[GLLB-SC] Cs2NaInCl6 (cesium sodium indium chloride) [Fm-3m, No. 225]: calculated band gap = 5.9 eV [observed: optical gap 4.9 eV (powder, UV-vis absorption)]
[DFT-PBEsol] FeSi-type cobalt monosilicide: bulk modulus = 242 GPa [observed: bulk modulus 207 GPa]
[rSCAN] lithium tantalum oxide Li5TaO5 [C2/m, No. 12], -0.8% uniaxial deformation along [100]: volume = 10 Å³ per atom
[DFT-PBEsol] Ni3Co5SiGe3 [P3m1, No. 156], at a pressure of 8 GPa: change in volume = -3.348 %
[DFT-PBE] intermetallic IrCo2Ni [P3m1, No. 156]: formation energy = 0.1 eV per atom
[PET-OMAD-S (machine-learned potential)] ordered Hf0.25Ti0.75Si [Pmmm, No. 47]: volume = 15 Å³ per atom
[DFT-PBEsol] tantalum niobium tungsten silicide TaNbW2Si8 [Cmm2, No. 35], Cmm2-type order, 50% pairs of dissimilar atoms: volume = 14 Å³ per atom
[PBE+D3(BJ)] SnHfS2Se2 [Pm, No. 6], at a pressure of 1 GPa: lattice constant a = 5.812 Å, lattice constant b = 3.684 Å, lattice constant c = 6.471 Å, density = 6.226 g/cm³, mean distance to the nearest neighbour = 2.583 Å, shortest distance from Se to its first shell of neighbours = 2.674 Å
[rVV10] BiSbAs2O8 [Pm, No. 6], +1% uniaxial deformation along [001]: lattice constant a = 4.805 Å, lattice constant b = 7.241 Å, lattice constant c = 5.262 Å, density = 5.555 g/cm³, mean distance to the nearest neighbour = 1.792 Å, shortest distance from O to its first shell of neighbours = 1.702 Å
[PBE0@PBE] ordered Ga0.5Al0.5Sb [Cm, No. 8], +0.8% uniaxial deformation along [001]: calculated band gap = 1.6 eV
[DFT-PBE] SnHfO2S [P4/mmm], at 4 GPa: hole mass (harmonic mean over directions) = 0.131 m_e
[GFN1-xTB (tight binding)] PbSi5N8 [Pm, No. 6]: shear modulus (Hill average) = 62.59 GPa, Young's modulus (Hill average) = 164.1 GPa, Poisson's ratio (Hill average) = 0.311, longitudinal speed of sound in a polycrystal = 7.189 km/s, transverse speed of sound in a polycrystal = 3.764 km/s
[MACE-MPA-0+D3(BJ) (machine-learned potential)] lithium tantalum vanadium oxide Li2TaVO6 [R-3, No. 148], cell parameters taken from Li2TaAsO6: elastic constant C44 = 114.5 GPa
[DFT (LDA)] GaAl3N4 [P3m1]: lowest optical phonon at the zone centre (negative if imaginary) = 131.7 cm⁻¹
[DFT-PBEsol] LiInO2 [R-3m]: formation energy = -1.7 eV per atom
[DFT-PBE] ordered Mg0.375Zn0.625O [Pm, No. 6], +2.25% shear, axes [001] and [010]: mean distance to the nearest neighbour = 1.992 Å, shortest distance from O to its first shell of neighbours = 1.981 Å, longest distance from O to its first shell of neighbours = 2.023 Å